First-principles data

monoclinic Ag2B2TeS3 [C2]; DFT-HSE06; theoretical band gap 1.98 eV
triclinic La3Re2O9 [P-1]; r²SCAN+rVV10; shear modulus 63 GPa; Young's modulus 167 GPa
Bi3InTa12O36 [Cm]; r²SCANh; theoretical band gap 4.18 eV
monoclinic Zr3TaN2 [P21/m]; DFT-r2SCAN; energy of formation -1.27 eV/atom
orthorhombic PbTi2SnO6 [Amm2]; r²SCAN+U; shear modulus 45 GPa; Young's modulus 111 GPa
monoclinic Pb2MgUO6 [P21/c]; derived from a search for surface states (r²SCAN) (remark: may differ on a face or cut of like energy); share of the crystal's semilocal gap that the face keeps 100 %
orthorhombic BaPd3Sb(011) slab [Imma]; r²SCAN+rVV10; work function 3.82 eV
K2Sr(CO3)2 [R-3m]; the study of doping limits (r²SCAN+rVV10, against HSE06's band edges); n-type doping limit below the conduction-band bottom 1.74 eV; p-type doping limit above the valence-band top 0.83 eV
tetragonal silver orthovanadate [I-42m]; DFT-HSE06; theoretical least direct gap 2.45 eV; density 5.85 g/cm³; energy above competing phases 10 meV/atom
Th6Mn23-type Zr6Fe23 [Fm-3m], (111) surface; DFT-r2SCAN; surface energy 2.34 J/m2
monoclinic Ag2CuFeO4 [P2/m]; r²SCAN+U; bulk modulus 148 GPa
alacranite (As8S9), point defect Sb_S; the study of a defect (r²SCAN+rVV10, along one configuration coordinate); width of the defect's emission band at half its height, at 300 K 0.25 eV; defect's Huang-Rhys factor 9.5
orthorhombic Ag8CrSn3Te4S8 [Fmm2]; r²SCAN+rVV10; shear modulus 11 GPa; Young's modulus 31 GPa
Ca3Bi2O [Pbam]; DFT-r2SCAN; energy of formation -1.63 eV/atom
monoclinic CuSi2Sb3 [Cc]; DFT-r2SCAN; shear modulus 36 GPa; Young's modulus 90 GPa
CaZnSi2O6 clinopyroxene; DFT-r2SCAN (remark: with a line 85% as strong at 950 cm⁻¹); strongest infrared line 864 cm⁻¹
PtAg2 [P-3m1], (10-10) surface; DFT-r2SCAN; work function 4.49 eV
chalcopyrite-type zinc silicon phosphide; DFT-HSE06; theoretical band gap 1.99 eV; vs measured: band gap = 2.1 eV (chalcopyrite, earlier experiments on single crystals)
RbFeMo2O8 [P-3], (0001) surface; r²SCAN+U+rVV10 (remark: may be polar); surface energy 0.83 J/m2
podlesnoite (BaCa2(CO3)2F2); DFT-r2SCAN; shear modulus 34 GPa; Young's modulus 86 GPa
monoclinic B16PoSe15 [Cm]; r²SCAN+D4; energy of formation -0.18 eV/atom
monoclinic EuSbO4 [P21/c]; r²SCAN+rVV10; density 7.32 g/cm³; energy above competing phases -62 meV/atom; cohesive energy 5.17 eV/atom
rhodarsenide (Rh2As); DFT-r2SCAN; energy of formation -0.42 eV/atom
tetragonal dititanium nitride [P4/mmm]; DFT-r2SCAN; density 4.94 g/cm³; energy above competing phases 112 meV/atom; cohesive energy 6.06 eV/atom; states at Fermi level 0.52 per eV per atom; vs measured: Ti2N (P42/mnm): density = 4.91 g/cm³ (X-ray density)
monoclinic Tl2HfS3 [P21/m]; DFT-HSE06; energy of formation -1.11 eV/atom
monoclinic Mg15RuSi16O48 [Cm]; DFT-r2SCAN; volume 8.2 Å³/atom
CoNiSi3 [P63mc]; DFT-r2SCAN; bulk modulus 178 GPa
orthorhombic Hf3Re [Immm]; DFT-r2SCAN; volume 19.9 Å³/atom
Sn5Te6 [C2/m]; DFT-HSE06; volume 32.6 Å³/atom
β-WB [Cmcm]; DFT-r2SCAN; theoretical band gap 0.00 eV; vs measured: band gap = 0 eV (a metal, no gap)
iridium, treated as non-magnetic; DFT-r2SCAN; theoretical band gap 0.00 eV; vs measured: Ir (Fm-3m): band gap = 0 eV (a metal, no gap)
rhombohedral Li2Mg2Cu(0001) slab [R-3m]; DFT-r2SCAN; work function 2.54 eV